DFT results

compound; symmetry; case; experiment; method; remark; result
rhombohedral antimony triiodide; -; -; a = 7.48 Å (BiI3 type); vdW-DF-cx; -; "a 7.380 Å; lattice parameter c 20.507 Å"
Ce7Ni3; P63mc, #186; -; -; r2SCAN+rVV10; it relaxed far from the starting structure; ΔHf -0.10 eV per atom
bismuth telluride chloride; P63mc, #186; -; -; vdW-DF-cx; -; V/N 32.5 Å³ per atom
CaC2; I4/mmm; -; formation enthalpy = -62.76 kJ/mol (298 K); HSEsol; -; ΔHf 0.02 eV per atom
Pd2ZrGa; Fm-3m; -; -; HSE06+D3; -; V/N 15.7 Å³ per atom
Hf2Au; I4/mmm, #139; -; a = 3.231, c = 11.606 Å (diffraction); vdW-DF3-opt2; -; "a 3.224 Å; lattice parameter c 11.577 Å"
CsSmCdSe3; Cmcm; -; -; DFT-r2SCAN; -; ΔHf -1.61 eV per atom
Zn2In2S5; R3m, #160; -; a = 3.85, c = 46.27 Å (IIIa, 300 K); BEEF-vdW; -; "a 3.936 Å; lattice parameter c 46.680 Å"
silver iodate; Pca21, #29; geometry: r2SCAN-rVV10; band gap = 3.4 eV (approximate value); CAM-B3LYP; -; theoretical E_gap 6.94 eV
B19 TiPd; Pmma, #51; -; -; DFT-r2SCAN; -; ΔHf -0.56 eV per atom
1T-nickel ditelluride; -; -; volume = 22.94 Å³/atom (diffraction); r2SCAN+D3; -; V/N 22.4 Å³ per atom
ruthenium diselenide; Pa-3, #205; -; -; HSEsol; -; theoretical smallest valence-to-conduction band separation at the same k-point 1.56 eV
lithium metagermanate; Cmc21, #36; -; -; r2SCAN+rVV10; -; bulk modulus B0 79 GPa
MgFe2O4; Imma; -; MgFe2O4 (alloy, Fd-3m): shear modulus = 80.1 GPa (ultrasonics at 300 MPa); r2SCANh; -; "modulus of elasticity in shear (isotropic) 86.5 GPa; orientation-averaged Young's modulus 225 GPa; effective isotropic Poisson ratio 0.303"
K2ZnSn2Se6; P4/ncc, #130; -; a = 8.151, c = 19.57 Å (293 K, diffraction); MS2; -; "a 8.270 Å; lattice parameter c 19.667 Å"
Fe2Ge3; P-4c2; -; a = 5.585, c = 8.94 Å; BLYP; -; "a 5.649 Å; lattice parameter c 9.294 Å"